Simulation summary

Task: estimate the r2SCAN result for the (100) surface of Hf3N4 (space group Fd-3m).
Answer: γ_surf 1.35 J m-2

Task: estimate the r2SCAN result for Zr8Pb5C6 (space group No. 10).
Answer: volume 19.2 A^3/atom

Q: What does PBEsol give for ZrNiAs (space group No. 62)?
A: The formation energy from the elements is -0.98 eV per atom.

Task: estimate the r2SCAN result for Al8CON6 (space group No. 31).
Answer: net spin moment 0.00 μ_B/atom

Task: estimate the r2SCAN+rVV10 result for N-phase NaNbO3.
Answer: volume 11.8 A^3/atom
Measurements on it find a volume of 11.93 Å³/atom (84 K, diffraction).

Q: What does r2SCAN give for the (10-10) surface of La3Mg3Ni2Cu (space group P-62m) (no spin)?
A: The WF is 2.48 eV.

Q: What does r2SCAN give for In2(CN2)3 (space group R-3c)?
A: The r2SCAN electronic dielectric constant is 3.81.

Task: estimate the r2SCANh result for BiNb3O10 (space group No. 2).
Answer: calculated smallest direct band-gap energy Eg,dir 2.84 eV, D_calc 6.27 g/cm³ and signed distance to the hull of all other phases (positive above) 100 meV/atom